GeBi2Sb2Te7 (P3m1), -0.8% (0001) biaxial strain by AM05 -> calculated smallest direct gap 0.279 eV
Sc2BiO4I (P4/mmm) by LDA (VWN) -> mean electron effective mass 0.86 electron masses
ordered Si1.5Ge0.5C (Cmc2_1), at 4 gigapascals by DFT (PBEsol) (remark: doubtful) -> density of states within about 0.4 eV of the Fermi level 0.212 states/eV per atom
ordered MgS0.25Se0.25Te0.5 (P-42m) by DFT (PBEsol) -> volume 28.5 Å³ per atom
Pt6CuAl (P4/mmm) by DFT (PBEsol) -> volume 14.4 Å³ per atom
Al4As3PO16 (I-4), uniaxial [001] strain of +1.5% by DFT (PBE) -> mean electron effective mass 0.66 electron masses
ordered Si0.5Ge0.5 (I-4m2) by DFT (PBE) -> density of states within about 0.2 eV of the Fermi level 0.371 states/eV per atom, mean Fermi velocity 13.06 10⁵ m/s
WNbS2Se2 (P3m1) by PBE+D3(BJ) -> calculated band gap 0.00 eV
Co3NiSi8 (Pmmm), +1% uniaxial strain along [001] by DFT (PBE) -> volume 12.9 Å³ per atom
alpha-quartz GeO2, uniaxial [1-100] strain of -0.75% by DFT (PBEsol) (remark: doubtful) -> hole mass (harmonic mean over directions) 5.796 m_e
ordered GaP0.25As0.5Sb0.25 (Cm) by PET-MAD-S 1.6+D3(BJ) (machine-learned potential) -> bulk modulus 65 GPa
AuLi2AsTe4 (P-42m), (110) plane strained biaxially by -2.4%, remaining dimensions unchanged by PBE+D4 -> density of states within about 0.2 eV of the Fermi level 0.450 states/eV per atom, energy relative to the unstrained cell 6.154 meV/atom, mean in-plane stress, positive in tension -1.238 GPa
HfNb2CN2 (P3m1), +3% biaxial strain in the (0001) plane by BLYP -> volume 12.3 Å³ per atom
Ag2ZnSnS4 (I-4) by DFT-LDA -> volume 21.6 Å³ per atom
ordered NiGe0.25Si0.75 (Pm) by SevenNet-l3i5 (machine-learned potential) -> volume 12.5 Å³ per atom
CdPTe3 (C2/m), (001) plane strained biaxially by -4.5%, remaining dimensions unchanged by PBEsol+D3(BJ) -> calculated band gap 0.00 eV
Al3PAs2 (I-4m2) by PET-OMat-S (machine-learned potential) -> volume 22.6 Å³ per atom
ScPb2AsS6 (Fm-3m) by DFT (PBEsol) -> lattice constant a 9.573 Å, density 5.501 g/cm³, mean distance to the nearest neighbour 2.562 Å
Sr2HfGeO6 (Fm-3m) by DFT (r2SCAN) -> volume 12.3 Å³ per atom
WMoSe2Te2 (P-6m2) by rev-vdW-DF2 (remark: doubtful) -> hole mass (harmonic mean over directions) 0.897 m_e
WMoN2 (P3m1), -1.5% biaxial strain in the (10-10) plane by DFT (PBEsol) -> volume 9.7 Å³ per atom
Hf3Zr4Sn (Pmm2), +3% uniaxial strain along [001] by DFT (PBE) -> volume 23.1 Å³ per atom
hexagonal GeSb4Te7 (P-3m1) by LDA (VWN) (remark: doubtful: the gap is so narrow that the bands may be crossed or inverted) -> calculated smallest direct gap 0.081 eV
MnTiN2 (P6_3/mmc) by SevenNet-l3i5 (machine-learned potential) (remark: not the ground state) -> shear modulus (Hill average) 89.43 GPa, Young's modulus (Hill average) 240.1 GPa, elastic constant C11 429.7 GPa, elastic constant C12 206.0 GPa, elastic constant C13 168.1 GPa, elastic constant C33 357.4 GPa
VNiSi (F-43m) by PET-OMat-S (machine-learned potential) -> formation energy -0.36 eV per atom
InGaO3 (P6_3/mmc), -1.6% (0001) biaxial strain by DFT-LDA -> hole mass (harmonic mean over directions) 1.732 m_e, energy relative to the unstrained cell 6.267 meV/atom, mean in-plane stress, positive in tension -5.783 GPa
Mg2LaTe3F (P-6m2), (0001) plane strained biaxially by +2.4%, remaining dimensions unchanged by DFT (PBEsol) -> calculated band gap 1.36 eV
ordered Hf0.5Zr0.5GeO4 (I-4), uniaxial [110] strain of -1.5% by HSE06@PBE -> calculated band gap 5.90 eV
TiTaCo8Cu2 (R3m), uniaxial [0001] strain of -3% by MACE-MPA-0 (machine-learned potential) -> volume 12.0 Å³ per atom
AgFeZn2F7 (Imma) by DFT (r2SCAN) -> largest spin moment on one atom 3.720 μB
wurtzite InN by rev-vdW-DF2 -> volume 16.2 Å³ per atom [observed: volume = 15.39 Å³/atom (diffraction)]
Pt4GeSi3 (Cmc21) by DFT (PBEsol) -> formation energy -0.66 eV per atom